Computed values

Compound, Space group, Functional, Volume [Å³/atom], measured
Zn₆Fe₁₀S₂₁, "P1, No. 1", r2SCAN, 21.1, -
HgZnSe₂, "R3m, No. 160", r2SCAN+rVV10, 25.5, -
CrTiMoO₆, "Cmmm, No. 65", r2SCAN+U, 10.6, -
Mn₂Zn₃Sb₄, "P3m1, No. 156", r2SCAN+rVV10, 23.2, -
Y₆Fe₂Ga, "Immm, No. 71", r2SCAN, 25.5, -
BaZrSnO₅, "Imm2, No. 44", r2SCAN, 14.2, -
Cu₃RuO₄, "C2/m, No. 12", r2SCAN, 11.3, -
GeIrO₄, "Cmmm, No. 65", r2SCAN, 10.0, -
AgZnAlO3, C2/m, r2SCAN, 11.5, -
Ru₃Se₅F₂, "P2₁, No. 4", r2SCAN+rVV10, 16.6, -
LaGa3O3, P-3, r2SCAN, 16.7, -
AlZr₃N₅, "C2/m, No. 12", r2SCAN, 12.8, -
B₅O₃N₃, "Cc, No. 9", r2SCAN, 9.8, -
CaCr₆Sn, "I4/mmm, No. 139", r2SCAN, 16.6, -
Cu₆ZnSn, "I4₁/amd, No. 141", r2SCAN, 13.0, -
(CH₃F)₂(Cl₂), "P2₁/c, No. 14", rev-vdW-DF2, 13.1, -
PtIn2Te5, P-3, r2SCAN+rVV10, 33.5, -
Mn₂WO₇, "Cc, No. 9", r2SCAN+U+rVV10, 9.9, -
CaAuAs, "P6₃/mmc, No. 194", r2SCAN, 22.4, -
CuRuO₅, "P1̄, No. 2", r2SCAN+rVV10, 11.0, -
TiF₄, "Fdd2, No. 43", r2SCAN+rVV10, 12.1, -
PtSnF₇, "C2/c, No. 15", r2SCAN+rVV10, 12.0, -
CaY₂Ag₂O₅, "P3m1, No. 156", r2SCAN, 16.1, -
LiMnPO₄, "Pnma, No. 62", r2SCAN+U, 10.8, volume = 10.81 Å³/atom (diffraction)
Ba₃LaNb₃O₁₂, "P1̄, No. 2", r2SCAN, 14.2, -
Cu5NbO4, P-1, r2SCAN, 12.8, -
Au₂IrWSe₆, "P2₁/m, No. 11", r2SCAN+rVV10, 21.9, -
LaCr3Sn, Pmma, r2SCAN, 20.6, -
Pd2Ir2S5, P1, r2SCAN+rVV10, 16.5, -
BaVAg6, P4/nmm, r2SCAN, 21.4, -
FeSnSe3, P21/m, r2SCAN+rVV10, 24.3, -
HfNb₂O₇, "Pnna, No. 52", r2SCAN+rVV10, 12.2, -